[PBE] beta-Ga2O3 (space group C2/m, No. 12) (remark: doubtful: it includes the strain energy of another functional's geometry): enthalpy of formation = -1.76 eV per atom [lab value: formation enthalpy = -2.257 eV/atom (298.15 K)]
[rVV10] Pb4S3O (space group Pm, No. 6): cell volume per atom = 26.5 A^3/atom
[PBEsol] GaInN2(1 0 0) slab (space group Pmn21, No. 31), 8.4 Å film: conduction band minimum below the vacuum level = 4.70 eV
[PBE] ZrC, (001) film, about 9 Å thick: cell parameter a = 3.331 angstrom, mean nearest-neighbour distance = 2.298 angstrom, thickness t measured between outermost atomic centres = 7.023 angstrom
[GFN1-xTB (tight binding)] MoNbS2Se2 (space group P-6m2, No. 187), phosphorus on the selenium site, 1 in 8: DOS within ~0.4 eV of EF = 0.623 states/eV per atom
[RPBE] SnSiO4(1 1 0) slab (space group C2221, No. 20), 10.2 Å film: conduction band minimum below the vacuum level = 5.50 eV
[PBE] Si3Ge2Sn (space group P3m1): calculated energy of the lowest unoccupied state relative to the highest occupied state = 0.037 eV
[HSE06] Ga4In3As7 (space group Cm, No. 8): calculated maximum gap around the Fermi energy = 0.281 eV, calculated energy of the lowest unoccupied state relative to the highest occupied state = 0.281 eV
[LDA] Ag2Li (space group P-3m1, No. 164), cadmium on the lithium site, 1 in 9: DOS within ~0.4 eV of EF = 0.272 states/eV per atom
[HSE06@PBE] rock-salt KF(0 0 1) slab, 13.6 Å film: calculated smallest valence-to-conduction band gap at the same k-point = 7.112 eV [lab value: bulk KF (rock-salt, Fm-3m): band gap = 11.0 eV (approximate)]
[HSE06@PBE] α-GeS, freestanding sheet, 2 layers: conduction band minimum below the vacuum level = 3.18 eV [lab value: GeS (Pnma): electron affinity = 4.11 eV (photoemission ionisation energy minus band gap)]
[HSE06] Ag2Li2SO (space group Immm, No. 71): calculated band gap = 2.16 eV
[LDA] 6H-ZnS (space group P63mc), (10-10) surface, 7.5 Å film: mean nearest-neighbour distance = 2.191 angstrom, vertical distance between the film's topmost and bottommost nuclei = 6.988 angstrom, minimum nearest-neighbour distance = 2.061 angstrom
[PBEsol] LaSrSi4 (space group P2/c, No. 13): DOS within ~0.4 eV of EF = 0.375 states/eV per atom
[PBE] BiGaMg4(11-20) slab (space group R-3m, No. 166), 7.0 Å film (remark: doubtful: it includes the strain energy of another functional's geometry): surface formation energy = 0.66 J/m2
[PBE] ThCr2Si2-type Pd2BaAs2 (space group I4/mmm, No. 139): cell parameter a = 4.530 angstrom, c = 10.67 angstrom, D_calc = 7.588 g/cm^3, mean nearest-neighbour distance = 2.773 angstrom, minimum nearest-neighbour distance = 2.592 angstrom [lab value: a = 4.486, c = 10.315 Å (high-temperature form, ThCr2Si2 type)]
[r2SCAN+D3(BJ)] TaHfSe4 (space group P-3m1, No. 164), neutral hafnium vacancy, 24-atom cell: mean radial displacement of the defect's first coordination shell (positive outward) = 0.002 angstrom, maximum atomic displacement in the host lattice = 0.024 angstrom
[PBE+D3(BJ)] MgGeN2 (space group R-3m, No. 166), carbon on the nitrogen site, 1 in 14: calculated maximum gap around the Fermi energy = 1.839 eV [lab value: MgGeN2 (Pna21): band gap = 4.28 eV (film, optical transmittance)]
[RPBE] Ge2Si5 (space group Cm, No. 8), neutral germanium vacancy (site 3 of 4), 42-atom cell: total spin magnetic moment of the cell = 0.041 μB, maximum site-projected spin moment = 0.004 μB
[vdW-DF] WMoS2Se2 (space group Cm) (remark: doubtful): conduction-band effective mass = 0.65 m_0
[LDA] V2AlC MAX phase (space group P63/mmc), neutral C-on-Al antisite, 32-atom cell, from the pure elements (remark: doubtful: it includes the strain energy of another functional's geometry): energy of formation = 4.66 eV
[PBE] Al4TaTi (space group Amm2, No. 38): DOS within ~0.4 eV of EF = 0.426 states/eV per atom
[PBE+D3] Ga3In3S2Se4, chlorine on the sulfur site (next to 2 Ga and 1 In) in a sheet, 25% Cl: work function Φ = 4.05 eV
[HSE06] Hg4CdS5(1 0 0) slab (space group Imm2, No. 44), 6.2 Å film: ionisation energy = 6.19 eV
[PBE0@PBE] Ta2YLaO8 (space group P2, No. 3), tungsten on the tantalum site (site 1 of 2), 1 in 4: calculated maximum gap around the Fermi energy = 3.394 eV, calculated energy of the lowest unoccupied state relative to the highest occupied state = 2.268 eV, total spin magnetic moment of the cell = 1 μB, maximum site-projected spin moment = 0.651 μB
[r2SCAN] GaIn4As5 (space group Cm, No. 8): cell parameter a = 7.380 angstrom, cell length b = 4.261 angstrom, c = 17.58 angstrom
[LDA] MgCsCl3(10-10) slab (space group P63/mmc, No. 194), 6.2 Å film: ionisation energy = 6.30 eV
[GFN1-xTB (tight binding)] PbSnSi4Ge6 (space group C222, No. 21): arithmetic mean of the Voigt and Reuss shear moduli = 29.72 GPa, VRH-averaged elastic modulus E = 77.97 GPa, highest zone-center phonon frequency of the computed cell = 320.7 cm-1
[PBEsol] Al2Ni (space group I4/mmm, No. 139), zinc on the aluminum site, 1 in 18: cell parameter a = 3.117 angstrom, c = 8.052 angstrom, average of the 10 shortest interatomic distances from the doping site = 2.622 angstrom, relative change in mean atomic volume = -0.654 %
[LDA] TaScS6 (space group Pm, No. 6): cell volume per atom = 18.2 A^3/atom
[RPBE] ScLuLa2O6 (space group Pm, No. 6) (remark: doubtful: it includes the strain energy of another functional's geometry): enthalpy of formation = -3.33 eV per atom
[PET-OMAD-S (machine-learned potential)] InSb(1 1 0) slab, 11.5 Å film: surface formation energy = 0.42 J/m2